1. In7SbAs8S32 (I-4, tetragonal): HSEsol net magnetic moment μ 0.00 Bohr magnetons per atom
2. TbNi2Sb2 (P4/nmm): r2SCAN enthalpy of formation -0.61 eV/atom
3. Ti4Pb (I4/m), (121) surface: r2SCAN surface energy 1.51 J/m²
4. AgGeSiP3 (Cm, monoclinic), interstitial cobalt: the study of a defect (r2SCAN, against HSE06's band edges) defect formation energy for a midgap Fermi level, minimized over the allowed atomic chemical potentials 2.95 eV, energy to form the interstitial from its elemental reservoir at a mid-gap Fermi level 1.09 eV
5. TiNbC2 (I41/amd): r2SCAN enthalpy of formation -0.85 eV/atom
6. Pt5Ge2 (C2/c, monoclinic), (100) slab: r2SCAN surface energy 1.11 J/m²
7. Ga2Te3 (Cc, monoclinic), vanadium incorporated on the gallium sublattice: the study of a defect (r2SCAN+rVV10, against HSE06's band edges) defect formation energy for a midgap Fermi level, minimized over the allowed atomic chemical potentials 1.00 eV, formation energy of the defect on its preferred site (Fermi level at midgap, most favourable chemical potentials) 1.00 eV
8. PbPt7(SO4)8 (P-1), (10-1) surface: r2SCAN surface energy 0.40 J/m²
9. LaY3O6 (Ia-3, cubic), interstitial carbon: the study of a defect (r2SCAN, against HSE06's band edges, with one trapped carrier's self-interaction removed) defect formation energy for a midgap Fermi level, minimized over the allowed atomic chemical potentials 4.13 eV, energy to form the interstitial from its elemental reservoir at a mid-gap Fermi level 4.13 eV
10. V5SiC2 (I4/mcm, tetragonal): r2SCAN surface energy of the most stable facet and termination in the C-rich limit 3.01 J/m²
11. YTc2 (P63/mmc), (10-11) surface: r2SCAN+rVV10 surface energy 2.25 J/m²
12. Ni7PtSi8 (P-1, triclinic): revTPSS net magnetic moment μ 0.00 Bohr magnetons per atom
13. In6MoO12 (R-3): r2SCAN, of the electrons alone, at long wavelengths RI 2.279, birefringence 0.081
14. FeTe (I-4m2): r2SCAN+rVV10 mean atomic volume 27.6 A^3/atom [expt.: FeTe (P63/mmc): volume = 17.67 Å³/atom (diffraction)]
15. tetragonal WSi2 (I4/mmm, tetragonal), (101) slab: r2SCAN+rVV10 surface energy 2.57 J/m²
16. MoGe2 (P6222, hexagonal), spin polarization neglected: r2SCAN theoretical density 8.88 g cm⁻³, cohesive energy of the solid 4.51 eV/atom, electronic density of states at the Fermi level N(EF) 0.07 per eV per atom [expt.: MoGe2 (β, MoSi2 type, I4/mmm): density = 8.91 g/cm³ (calculated from X-ray cell)]
17. Cu6ZnAl3 (P3m1, trigonal): r2SCAN theoretical E_gap 0.00 eV
18. NiAs-type IrSb: PBEsol net magnetic moment μ 0.00 Bohr magnetons per atom
19. Zn2SiTe4 (I-42m, tetragonal): HSE06 theoretical E_gap 2.16 eV
20. HfTaSi (I4/mmm), (001) surface: BEEF-vdW, on RPBE's structures ΔE_ads of H* (DFT, BEEF-vdW) -0.35 eV
21. GaNbO4 (C2/m, monoclinic): r2SCAN enthalpy of formation -2.57 eV/atom
22. Ca4Bi2O9 (P-3c1), (10-12) surface: r2SCAN surface energy 1.04 J/m²
23. La2MoO6 (I41/acd, tetragonal), (001) slab, on: anion: r2SCAN+U H adsorption energy at an anion site 0.18 eV
24. Tm5Ir4Si10 (P4/mbm): r2SCAN mean atomic volume 17.4 A^3/atom